Calculated properties

We ran HSEsol on AlSb (space group F-43m) ([001]–[110] shear strain: +1.8%) and found that its calculated energy band gap is 1.7 eV. As measured, unstrained AlSb (F-43m) has a band gap of 1.68 eV (27 K).
We ran DFT-r2SCAN on HgTe (space group F-43m) (at 6 GPa) and found that its calculated energy band gap is 0.0 eV. Experiment gives HgTe (F-43m) at ambient pressure a band gap of 0.0 eV (300 K).